Simulation summary

Y6CAs2S3 [C2/m] by vdW-DF-C09 (remark: doubtful: it includes the strain energy of another functional's geometry) → enthalpy of formation -1.86 eV atom⁻¹
Ni3Co2W2 [Cmmm], parallel spin alignment by r2SCAN (remark: doubtful) → average volume per atom 12.3 Å³/atom
calcium ferrite-type CaAl2O4 [Pnma], -1.5% biaxial strain in the (001) plane by PBEsol → average volume per atom 9.2 Å³/atom; vs experiment: unstrained CaAl2O4 (P21/c): volume 12.76 Å³/atom (diffraction)
hexagonal diamond Si [P63/mmc] by HSE06 → calculated lowest direct band-gap energy E_dir 1.736 eV; vs experiment: Si (Fd-3m): smallest direct gap 3.5 eV (single crystal, approximate)
ordered Zn0.4Hg0.6Te [I-4m2] by PET-OMat-S+D3(BJ) (machine-learned potential) → bulk modulus K 42 GPa
NiMnBaP2 [I-4m2] by LAK → calculated band gap 0.00 eV
C6H3I3 [P212121], at 3 GPa by r²SCAN+D3(BJ) (remark: without LO-TO splitting) → highest phonon wavenumber at q = 0 (without LO–TO splitting) 3200 cm⁻¹
Pt4Au3Sn [I4/mmm], on the lattice of Pt4Cu3Sn by HSE06 → DOS near E_F (about ±0.2 eV) 0.240 states/eV per atom
Ca2Ag2ZrSe4S [Cm] by evGW@r²SCAN → calculated lowest direct band-gap energy E_dir 1.636 eV
BiAgTe2 [R3m] by PET-OMAD-S (machine-learned potential) → average volume per atom 36.4 Å³/atom; vs experiment: BiAgTe2 (P-3m1): volume 29.89 Å³/atom (diffraction)
Hg2Ag3CuSi2S8 [P1], pressure: 0.5 GPa by BEEF-vdW → m_h* (harmonic average over directions) 0.726 m0
La3Ru2Si3 [C2/m] by HSE03 → calculated band gap 0.00 eV